Computed values

Task: estimate the PBE+D3(BJ) result for TiSSe (No. 156).
Answer: volume 19 Å³/atom

Q: What does PET-OMat-S (machine-learned potential) give for HfZr<sub>5</sub>N<sub>6</sub> (No. 187)?
A: The volume is 12 Å³/atom.

Task: estimate the r2SCAN+D3(BJ) result for PBr<sub>3</sub> (No. 173).
Answer: volume 33 Å³/atom

Q: What does DFT (PBEsol) give for TiMo<sub>6</sub> (No. 69)?
A: The volume is 15 Å³/atom.

Q: What does PET-OMAD-S (machine-learned potential) give for PbSrNb2O6 (P4/mmm) (+2.4% biaxial strain in the (001) plane)?
A: The volume is 14 Å³/atom.

Q: What does DFT (PBE) give for Ag6 Al1 Bi1 (No. 25) (+0.75% uniaxial deformation along [010])?
A: The volume is 19 Å³/atom.

Task: estimate the PBE+D3(BJ) result for Pd3P2S8 (P-3m1) (-1.5% biaxial strain in the (0001) plane).
Answer: volume 22 Å³/atom
Measurements on unstrained Pd3P2S8 (P-3m1) find a volume of 22.54 Å³/atom (diffraction).

Task: estimate the rev-vdW-DF2 result for AuTlAsCl (No. 156).
Answer: volume 31 Å³/atom

Task: estimate the GFN1-xTB (tight binding) result for WSeS (No. 187) ((0001)-plane biaxial strain: +1.2%).
Answer: volume 18 Å³/atom

Q: What does DFT (PBE) give for MgZn5O6 (Cm)?
A: The volume is 12 Å³/atom.

Q: What does r2SCAN meta-GGA give for Lu<sub>3</sub>ZrSe<sub>4</sub> (No. 221)?
A: The volume is 22 Å³/atom.

Task: estimate the SevenNet-0+D3(BJ) (machine-learned potential) result for γ-InSe.
Answer: volume 30 Å³/atom